Computed values

Ru2Co5Ni (I4/mmm, no. 139) was studied in r²SCAN (remark: doubtful: it includes the strain energy of another functional's geometry), where its formation enthalpy equals 0.15 eV/atom.
Within r2SCAN+D3(BJ), HfTiZr2Se2Te6 (P1, no. 1) is found to have a calculated VBM–CBM gap of 0.00 eV.
CuZrP2 (P4/nmm, no. 129) (P = 3 GPa) was studied in HSE06, where its calculated VBM–CBM gap equals 0.00 eV.
Within LDA, FeRh2In (Pm-3m, no. 221) (remark: doubtful: it includes the strain energy of another functional's geometry) is found to have a formation enthalpy of -0.16 eV/atom.
CaAg2 (P6/mmm, no. 191) was studied in PBEsol+D3(BJ) (remark: doubtful: it relaxed to a cell whose proportions differ from the given one's by over 8%), where its lowest Γ-point phonon frequency excluding acoustic modes (imaginary reported as negative) equals 51.65 1/cm.
FeMn2Pt3 (P3m1, no. 156) was studied in PBEsol (remark: not the ground state), where its net spin moment equals 1.77 Bohr magnetons per atom.
Within B3PW91, BeCd4S5 (I-4, no. 82) ((001) plane strained biaxially by +2.25%) is found to have a calculated Eg^dir of 2.767 eV.
MgPb2SnS4 (C2/m, no. 12) was studied in r²SCAN, where its electron band mass equals 0.27 m₀.
Within r²SCAN, Nb11Ru (Immm, no. 71) (-1.5% axial strain in the [010] direction) is found to have an a-axis lattice constant of 4.686 Å, a unit-cell edge length b of 6.457 Å, a c-axis length of 13.81 Å, a crystallographic density Dx of 8.923 g/cm^3, an average nearest-neighbor distance of 2.785 Å and a shortest Nb nearest-neighbour distance of 2.765 Å.
Within WC, kotulskite (PdTe) (P63/mmc) is found to have a DOS near EF (about ±0.2 eV) of 0.491 states/eV per atom and an average Fermi velocity of 5.850 10⁵ m/s.
Within HSE06, Ge6SnSi3C6 (Pm, no. 6) ((001) plane strained biaxially by +1%) is found to have an a-axis lattice constant of 5.901 Å, a unit-cell edge length b of 6.898 Å, a c-axis length of 5.910 Å, a crystallographic density Dx of 5.186 g/cm^3, an average nearest-neighbor distance of 2.016 Å and a shortest Si nearest-neighbour distance of 1.915 Å.
IrCu3 (C2/m) (+1% biaxial strain in the (001) plane) was studied in PBEsol, where its calculated VBM–CBM gap equals 0.00 eV.
Within r2SCAN+SOC, Ir2CoAl3 (P4/mmm, no. 123) is found to have a DOS near EF (about ±0.2 eV) of 0.176 states/eV per atom, a largest on-site spin moment of 0.685 μB and a maximum absolute m_orb over all atomic sites of 0.020 μB.
Within MS-B86bl, Hf3FeRh2 (P4/mmm) (+2.4% biaxial strain in the (001) plane, other dimensions held) is found to have a DOS near EF (about ±0.2 eV) of 0.709 states/eV per atom, a spin polarization near the Fermi level of 22.24 % and a largest on-site spin moment of 1.424 μB.
Within r2SCAN0, Li2O (Pnma) (+1.5% uniaxial strain along [001], other dimensions held) is found to have a calculated Eg^dir of 8.732 eV.
SrAgAl (P-62m) was studied in PET-MAD-S 1.6 (machine-learned potential), where its C44 equals 34.35 GPa, its ν_VRH equals 0.277, its longitudinal wave velocity of the polycrystalline aggregate equals 3.952 km s⁻¹, its transverse wave speed cT in a polycrystalline solid equals 2.196 km s⁻¹ and its Debye temperature from elastic wave velocities equals 248.8 K.
Within HSE06, YSn3 (Cmcm, no. 63) (P = 2 GPa) is found to have a Debye temperature from elastic wave velocities of 268.2 K. When YSn3 (Pm-3m) at ambient pressure is measured, the Debye temperature is 210 K (calorimetric).
Within r²SCAN, Sr2Cu3O5 (Cmmm, no. 65) (+1.6% axial strain in the [100] direction) is found to have a DOS near EF (about ±0.2 eV) of 0.315 states/eV per atom, an elastic strain energy of 1.887 meV atom⁻¹ and a σ_uniaxial (tensile > 0) of 2.933 GPa.
Within r2SCAN+rVV10, MoH3F3 (R3m) is found to have a volume of 8.2 Å³/atom.
MgV2O4 (Cmcm, no. 63) ((010)-layered antiferromagnetic order) was studied in PBEsol, where its DOS near EF (about ±0.4 eV) equals 0.589 states/eV per atom, its largest on-site spin moment equals 1.240 μB and its energy difference E − EFM (reference initialized as FM) equals -54.25 meV per V atom. Experimentally, MgV2O4 (tetragonally distorted spinel, I-4m2) has an ordered moment of 0.47 μB (for V, neutron diffraction).
TaNb2MoCo8 (P3m1, no. 156) (P = 5 GPa) was studied in HSE06, where its calculated VBM–CBM gap equals 0.00 eV.
LaCu4In (Cmmm) was studied in r²SCAN, where its R(589 nm) equals 58.43 %, its RI at 589 nm equals 1.666, its extinction coefficient at 589 nm equals 2.987, its RI at 193 nm equals 0.944 and its extinction coefficient at 193 nm equals 1.921.
Within r2SCAN+rVV10, VPt2S6 (P-3m1, no. 164) is found to have a net spin moment of 0.12 Bohr magnetons per atom.
Within PBEsol, CoAu5 (P4/mmm, no. 123) is found to have a net spin moment of 0.30 Bohr magnetons per atom.
Within PBEsol, AlB2-type MnB2 (P6/mmm, no. 191) (remark: not the ground state) is found to have a net spin moment of 0.57 Bohr magnetons per atom. As measured, MnB2 (P6/mmm) has a saturation moment per atom of 0.0633 μB (AlB2 type).
Within LDA+U, InCrBF6 (P1, no. 1) (ferromagnetic alignment) is found to have a volume of 14.9 Å³/atom.
Within PBEsol, Ta2NbW2V4 (C2/m, no. 12) is found to have a volume of 15.1 Å³/atom.
Within r2SCAN+D3(BJ), CH3Br (Cmc21, no. 36) is found to have a volume of 12.9 Å³/atom.
Within HSE06, ordered Sr0.5Ca0.5N2 (C2, no. 5) is found to have a calculated VBM–CBM gap of 0.00 eV.
AlPSnS (P3m1, no. 156) was studied in HLE16, where its calculated VBM–CBM gap equals 1.73 eV.
Fe3TlCd2 (P4/mmm, no. 123) was studied in PBEsol, where its DOS near EF (about ±0.2 eV) equals 0.745 states/eV per atom, its spin polarization near the Fermi level equals -52.38 %, its largest on-site spin moment equals 2.652 μB, its orbital magnetic moment of the most magnetic element equals 0.083 μB, its GH equals 37.67 GPa and its aggregate Young's modulus Y (VRH) equals 101.2 GPa.
Within LDA, CuAlTe2 (I-42d) (-1.6% uniaxial strain along [100]) is found to have a calculated VBM–CBM gap of 1.25 eV. Measurements on unstrained CuAlTe2 (chalcopyrite, I-42d) find a band gap of 2.06 eV (300 K).